First-principles data

We ran PBEsol ΔSCF on r2SCAN geometries on Ag on Zn's site next to interstitial Zn in wurtzite ZnO (P63mc) (charge +1, atom: O with 4 Zn at 1.94 to 2.31 Å and 1 Ag at 2.12 Å, 2.1 Å from the defect) (remark: such values missed their lab check) and found that its core-level O 1s binding-energy shift (relative to the perfect crystal) is -0.12 eV.

We ran HSE06 ΔSCF on an O atom (bonded to 1 Al at 1.81 Å and 4 Hf at 2.06 to 2.71 Å; 2.3 Å from the defect's centre; 0.5 Å into the amorphous HfO2 from the interface) at an O vacancy (charge -1; spin moment 1 μB; 1.7 Å into the amorphous HfO2 from the interface) in a stack of amorphous HfO2 film on amorphous Al2O3 (remark: atoms' shifts narrowly missed their lab check; one small model of the interface; the mean of any spin-split line; includes a wider rearrangement of the stack) and found that its core-level O 1s binding-energy shift (relative to the same atom without the defect) is -0.25 eV.

We ran r²SCAN on N on O's site with added H near the interface of amorphous Al2O3 on amorphous InGaZnO4 (2.7 Å into the amorphous InGaZnO4 from interface 2) (remark: one site in one model; one charge is only metastable; the glass itself may hold the carrier; includes a wider rearrangement of the stack; an unsure charge correction; its depth differs with its charge; the same calculation in HSE06 missed its lab check) and found that its transition level above valence band of amorphous InGaZnO4 (+2/+1) is 2.00 eV.

We ran PBEsol on HSE06 geometries on a vacancy on the O sublattice in corundum (Al2O3) (charge +1, spin 1/2, about C2 symmetry) and found that its net spin on all the Al atoms is 0.66 electrons and its net spin on all the O atoms is 0.34 electrons.

When dissociative electron attachment to gas-phase Se(NH2) giving Se⁻ + NH2 is calculated with B2GP-PLYP-D3(BJ)//ωB97X-D3(BJ) (remark: not checked against measurements), the thermochemical threshold energy at 0 K is 0.75 eV.

We ran PBEsol on r2SCAN+rVV10 geometries on a t-ZrO2 (110) slab in vacuum (P42/nmc, 4 cation layers) (indexed on a 3.6 × 3.6 × 5.2 Å cell, with 2 H2O taken up on each face per 26 Å² cell) (remark: not checked against measurements) and found that its energy relative to the bulk monoclinic (P21/c) phase and free H2O at 0 K is -42.2 meV per cation and its energy of the crystal that it was cut from relative to the bulk monoclinic (P21/c) phase is 78.7 meV per cation.

We ran HSE on S migration by the interstitial mechanism in beta-Si3N4 (P63/m) (path: the lowest for long-range travel along one line, charge 0) (remark: not checked against measurements) and found that its migration barrier is 0.86 eV, its migration volume (positive if pressure raises the barrier) is -1.7 Å³, its slope of the migration barrier with tensile biaxial strain in the (001) plane is 33 meV/%, its slope of the migration barrier with tensile strain under uniaxial stress along [100] (minimum over orientations) is -105 meV/% and its slope of the migration barrier with tensile strain under uniaxial stress along [100] (maximum over orientations) is 91 meV/%.

We ran r²SCAN on NiLaBN (P4/nmm) and found that its lattice constant a is 3.742 Å and its lattice constant c is 7.414 Å. When NiLaBN (P4/nmm) is measured, a = 3.73, c = 7.64 Å (diffraction).